First-principles data

| crystal | space group | system | method | result | observed |
|---|---|---|---|---|---|
| Fe7Ge | No. 139 | - | PBEsol | DOS within ~0.2 eV of EF 1.003 states/eV per atom; near-EF spin polarization 2.13 %; largest atomic spin magnetic moment 2.339 Bohr magnetons | - |
| Zr2RuGe2 | No. 127 | - | HSE06 | DOS within ~0.2 eV of EF 0.234 states/eV per atom | - |
| Y3CoC4 | C2/m | - | HSE06 | DOS within ~0.2 eV of EF 0.205 states/eV per atom | - |
| Sc3CuO | No. 63 | 3 GPa | PBEsol | DOS within ~0.2 eV of EF 0.853 states/eV per atom | - |
| MnBi2FeO6 | No. 148 | - | vdW-DF-C09 | DOS within ~0.2 eV of EF 0.364 states/eV per atom; near-EF spin polarization -95.46 %; largest atomic spin magnetic moment 3.450 Bohr magnetons | - |
| MnPd2Sn | No. 225 | - | r2SCAN | DOS within ~0.2 eV of EF 0.379 states/eV per atom; average electron speed at the Fermi level 8.361 10⁵ m/s; near-EF spin polarization -9.26 %; largest atomic spin magnetic moment 4.081 Bohr magnetons | ordered moment 4.23 μB (for Mn, magnetic and neutron diffraction study) |
| AuRh7 | No. 225 | +1.2% strain applied along the [110] axis | PBEsol | DOS within ~0.2 eV of EF 1.635 states/eV per atom; energy difference ΔE with respect to the unstrained lattice 2.168 meV per atom; uniaxial stress σ (positive in tension) 4.029 GPa | - |
| Nb2Co3Cu | No. 166 | +2% equibiaxial strain in (10-10), other strain components zero | WC | DOS within ~0.2 eV of EF 1.454 states/eV per atom | - |